When a sheet of orthorhombic GeS (space group Pnma) (1 layer) is calculated with rSCAN, the IP is 5.3 eV. Measurements on GeS (orthorhombic layered, Pnma) find an ionisation energy of 5.74 eV (XPS). When a (001) slab of PtGe<sub>2</sub> (space group Pnnm) (film 11.7 angstroms in thickness) is calculated with PBEsol, the average nearest-neighbor distance is 2.462 Å, the slab thickness between the outermost nuclei is 9.999 Å and the shortest interatomic distance d<sub>min</sub> is 2.421 Å. We ran HSE06@PBE on W<sub>3</sub>MoS<sub>2</sub>Se<sub>6</sub> (space group P3m1) and found that its calculated widest band gap in the vicinity of the Fermi level is 1.115 eV and its calculated energy separation between the highest filled and lowest empty states is 1.115 eV. We ran PBE on 15R-SiC (space group R3m) and found that its calculated widest band gap in the vicinity of the Fermi level is 2.026 eV and its calculated energy separation between the highest filled and lowest empty states is 2.026 eV. As measured, it has a band gap of 3.0 eV (15R, indirect). We ran PET-OMat-S+D3(BJ) (machine-learned potential) on BiSbSe<sub>3</sub> (space group Cc) and found that its E<sub>form</sub> is -0.2 eV/atom. We ran rev-vdW-DF2 on ScInAl<sub>2</sub>N<sub>4</sub> (space group R-3m) (remark: doubtful: it includes the strain energy of another functional's geometry) and found that its E<sub>form</sub> is -1.1 eV/atom. When Zr<sub>3</sub>SnSi<sub>4</sub>S<sub>2</sub>O<sub>14</sub> (space group Pm) is calculated with PW91 (remark: doubtful: it includes the strain energy of another functional's geometry), the E<sub>form</sub> is -2.5 eV/atom. When a (110) slab of zinc-blende GaP (space group F-43m) (film 5.8 angstroms in thickness) is calculated with LDA, the calculated band gap is 0.3 eV. As measured, GaP (F-43m) has a band gap of 2.3 eV (p-type).